1. rhombohedral In2Al5P3As4 [R3m, #160]: GFN1-xTB (tight binding) volume 22.8 Å³/atom
2. hexagonal LaRuGe [P6_3/mmc, #194]: DFT (PBEsol) density of states within about 0.2 eV of the Fermi level 0.747 states/eV per atom, Drude plasma energy (mean over directions) 3.910 eV, Drude plasma energy (in the basal plane) 4.121 eV, Drude plasma energy (along c) 3.448 eV, resistivity times mean free path, ρλ (mean over directions) 15.89 10⁻¹⁶ Ω m², resistivity times mean free path, ρλ (in the basal plane) 15.07 10⁻¹⁶ Ω m²
3. KNa2CdH5 [Immm]: optB88-vdW (remark: doubtful: it includes the strain energy of another functional's geometry) energy of formation -0.14 eV/atom
4. cubic Hf3ZrCN3 [Pm-3m, #221], +1.6% biaxial strain in the (110) plane, other dimensions held: rMS-RPBEl density of states within about 0.2 eV of the Fermi level 0.281 states/eV per atom
5. rhombohedral KNbSe3 [R-3, #148]: r2SCAN meta-GGA mean electron mass 2.04 m_e
6. trigonal Cu3PO4 [P-3m1, #164]: r²SCAN+D3(BJ) energy of formation -1.25 eV/atom
7. tetragonal MgRuAs [P4/nmm, #129]: r2SCAN meta-GGA lattice constant a 4.148 Å, lattice constant c 5.922 Å, density 6.527 g/cm³, mean distance to the nearest neighbour 2.560 Å
8. 3R-AgGaO2: DD-PBE0 theoretical smallest direct gap 3.515 eV; vs lab value: AgGaO2 (β, cristobalite structure, Pna21): band gap 2.18 eV
9. hexagonal Ta2Al [P-62m, #189]: r²SCAN+rVV10 density of states within about 0.2 eV of the Fermi level 0.915 states/eV per atom
10. hexagonal KAgF2 [P6_3/mmc, #194], -1.5% biaxial strain in the (11-20) plane: HSE06+BSE binding energy of the lowest direct exciton 1.732 eV
11. monoclinic ZnGePAs [Cc, #9]: DFT (PBEsol) (remark: doubtful) mean electronic relative permittivity 14.19, long-wavelength refractive index (mean over directions) 3.767
12. monoclinic InAl3As2SbP [Pm, #6]: HSE06 hybrid DFT volume 25.1 Å³/atom
13. trigonal NbWC [P3m1, #156]: DFT (PBEsol) energy of formation -0.36 eV/atom
14. hexagonal HfNb5N6 [P-6m2, #187]: HSE06 hybrid DFT theoretical band gap 0.00 eV
15. orthorhombic V2BC [Amm2, #38]: PBEsol+DMFT largest lasting moment of a d shell in the paramagnet 0.108 μB, largest instantaneous moment of a d shell 1.767 μB, mass enhancement of the quasiparticles 1.189
16. wurtzite CdO, +2% uniaxial strain along [1-100], other dimensions held: SOGGA (remark: without LO-TO splitting) top optical phonon 416 cm-1; vs lab value: unstrained CdO (rocksalt, Fm-3m): highest zone-centre phonon 262 cm⁻¹ (infrared measurements)
17. trigonal MgCd2Se3 [P-3m1, #164]: r2SCAN meta-GGA theoretical smallest direct gap 1.280 eV
18. monoclinic Cd2HgZnTe4 [Pm, #6]: DFT (PBEsol) transverse speed of sound in a polycrystal 1.573 km/s, elastic Debye temperature 164.6 K
19. cubic Li3NbTe4 [P-43m, #215]: DFT (PBEsol) bulk modulus 8 GPa
20. rhombohedral Mg3Zn2Se2Te3 [R3m, #160], +3% biaxial strain in the (10-10) plane: DD-RSH-CAM theoretical smallest direct gap 2.098 eV
21. tetragonal Nb3Sc2Zn [P4/mmm, #123]: PET-OMat-S (machine-learned potential) (remark: without LO-TO splitting) top optical phonon 205 cm-1
22. orthorhombic SiO2 [Ibam, #72], at 6 GPa: HSE06+D3 (remark: without LO-TO splitting) top optical phonon 1081 cm-1; vs lab value: SiO2 (rutile (stishovite), P42/mnm) at ambient pressure: highest zone-centre phonon 967 cm⁻¹ (Raman scattering)
23. rhombohedral LaFeCo2 [R-3m, #166]: SevenNet-0 (machine-learned potential) energy of formation -0.05 eV/atom
24. monoclinic Cd3Te2Se [Cm, #8]: HSE06 hybrid DFT theoretical band gap 1.27 eV